Computed values

| Formula | Space group | Case | Theory | Remark | Result | observed |
|---|---|---|---|---|---|---|
| monoclinic La6As2SbP3 | C2/m | - | PBEsol | - | heat of formation -1.48 eV atom⁻¹ | - |
| monoclinic GaAlB2N4 | Cm | - | r2SCAN | - | harmonic mean of the directional hole effective masses 0.637 m0 | - |
| monoclinic Pb3CdSe4 | C2/m | - | HSE06 | - | lowest Γ-point phonon frequency excluding acoustic modes (imaginary reported as negative) 44.56 cm-1 | - |
| cubic Mg3GeN | Pm-3m | - | PET-MAD-S 1.6 (machine-learned potential) | - | mean atomic volume 15.3 Å^3/atom | - |
| cubic SrZrF6 | Fm-3m | - | PBEsol | - | static dielectric constant κ 5.5 | - |
| tetragonal MnFe2Co3 | P4/mmm | (110)-plane biaxial strain: +1.2% | PBEsol+DMFT | - | largest lasting magnetic moment of any d shell in the paramagnetic regime 3.456 μ_B; max. d-shell μ_inst 3.635 μ_B | - |
| RbPCl3F | P1 | - | AM05 | - | heat of formation -1.48 eV atom⁻¹ | - |
| LiCdPO4 | I-4 | - | r2SCAN | - | calculated density 3.854 g cm⁻³; average nearest-neighbor distance ⟨dNN⟩ 1.698 angstrom; length of lattice vector a 4.979 angstrom; lattice parameter c 7.450 angstrom; average of the 4 shortest interatomic distances from the Li site 1.965 angstrom | - |
| tetragonal HfSc5Ru4Ga2 | I4/mmm | - | r2SCAN | - | mean atomic volume 17.2 Å^3/atom | - |
| NaAcPb2SeS3 | Immm | - | r2SCAN | - | calculated density 6.294 g cm⁻³; average nearest-neighbor distance ⟨dNN⟩ 2.988 angstrom; length of lattice vector a 5.994 angstrom; cell parameter along the b axis 6.094 angstrom; lattice parameter c 12.13 angstrom; mean nearest-neighbour (NN) distance of sulfur for a coordination number of 6 3.020 angstrom | - |
| rhombohedral Y4Al3N7 | R3m | - | r2SCAN | - | heat of formation -1.48 eV atom⁻¹ | - |
| orthorhombic LaPd4Au | Cmmm | - | HSE06 | - | mean atomic volume 19.0 Å^3/atom | - |
| rhombohedral CsRbCdSnCl6 | R3 | - | r2SCAN+rVV10 | - | heat of formation -1.75 eV atom⁻¹ | - |
| kesterite-type Cu2ZnSnSe4 | - | under uniaxial strain of -3% in the [001] direction, other dimensions fixed | r2SCAN | - | average nearest-neighbor distance ⟨dNN⟩ 2.415 angstrom; minimum first-shell coordination distance d_min of Se 2.386 angstrom; maximum first-shell Se–neighbour separation r_max 2.565 angstrom | - |
| Li2PtGa | F-43m | - | HSE06 | - | mean density of states in a window of roughly ±0.2 eV centred on EF 0.289 states/eV per atom; average band velocity magnitude at EF 10.35 10⁵ m/s | - |
| ZrNbMoN3 | P6322 | - | r2SCAN | - | heat of formation -1.06 eV atom⁻¹ | - |
| tetragonal TaIrPtNi | I-4m2 | - | BEEF-vdW | - | lowest Γ-point phonon frequency excluding acoustic modes (imaginary reported as negative) 112.1 cm-1 | - |
| orthorhombic MgCdZn4S6 | Pmm2 | - | r2SCAN | - | calculated density 3.898 g cm⁻³; average nearest-neighbor distance ⟨dNN⟩ 2.367 angstrom; length of lattice vector a 3.885 angstrom; cell parameter along the b axis 3.885 angstrom; lattice parameter c 16.67 angstrom; average of the 4 shortest interatomic distances from the S site 2.390 angstrom | - |
| orthorhombic Sn3Pb2Si3 | Amm2 | under 2 GPa | r2SCAN+rVV10+SOC | - | mean density of states in a window of roughly ±0.2 eV centred on EF 0.093 states/eV per atom | - |
| alpha-ZnP2 | - | (001)-plane biaxial strain: +1% | PBEsol | - | lowest Γ-point phonon frequency excluding acoustic modes (imaginary reported as negative) 57.82 cm-1; mean electronic dielectric constant ε∞ 10.30; direction-averaged n(0) 3.209 | unstrained ZnP2 (P41212): refractive index = 3.28 (single crystal, at 632.8 nm, in the basal plane, 293 K) |
| tetragonal Na2SrSbF | P4/mmm | - | PBEsol | doubtful: two programs disagree under PBEsol | harmonic mean of the directional hole effective masses 0.264 m0 | - |
| HfPbSe3Te | P3m1 | +1.6% biaxial strain in the (0001) plane | r2SCAN+D3(BJ) | - | (0001) out-of-plane strain -1.314 % | - |
| rhombohedral PtNi3O6 | R3 | - | LDA+U | - | harmonic mean of the directional hole effective masses 1.887 m0; highest spin moment of any atom 1.631 μ_B | - |
| tetragonal BaGa2Sb | P4mm | - | PBEsol | - | heat of formation -0.46 eV atom⁻¹ | - |
| trigonal Cd2MgSTe2 | P3m1 | - | r2SCAN | - | lowest Γ-point phonon frequency excluding acoustic modes (imaginary reported as negative) 30.50 cm-1; lattice thermal conductivity (κxx + κyy + κzz)/3 at 300 K 5.263 W/mK; κph(300 K) perpendicular to the c axis 5.386 W/mK; lattice contribution to the c-axis thermal conductivity at 300 K 5.017 W/mK; mean κ_lat of the monoisotopic crystal at T = 300 K 5.378 W/mK | - |
| Be2Nb | P6/mmm | - | PBEsol | without LO-TO splitting | ω_max(Γ) 710 cm-1 | - |
| trigonal Al6P2AsSb3 | P3m1 | - | r2SCAN | - | electron band mass 0.26 m0 | - |
| CaNbP | P4/nmm | - | PET-MAD-S 1.6 (machine-learned potential) | - | mean atomic volume 19.8 Å^3/atom | - |
| tetragonal Zr2CP | P4/mmm | - | PBEsol | - | mean density of states in a window of roughly ±0.4 eV centred on EF 0.323 states/eV per atom; Voigt–Reuss–Hill shear modulus 119.5 GPa; VRH-averaged elastic modulus E 293.2 GPa; maximum phonon frequency at Γ (simulation cell) 452.0 cm-1; formation energy referenced to the Fm-3m phases of ZrC and ZrP 253.4 meV/atom; Poisson's ratio (Voigt–Reuss–Hill average) 0.227 | - |
| Sc2AsPS8 | P1 | - | HSE06+D3(BJ) | - | mean atomic volume 21.1 Å^3/atom | - |
| Hf2V2C3N | Pmmm | on the lattice of Hf2Ta2C3N | r2SCAN+SOC | - | mean density of states in a window of roughly ±0.2 eV centred on EF 0.406 states/eV per atom | - |
| hexagonal Ru5Ni | P-6m2 | under 5 GPa | PBEsol | - | lowest Γ-point phonon frequency excluding acoustic modes (imaginary reported as negative) 85.48 cm-1 | - |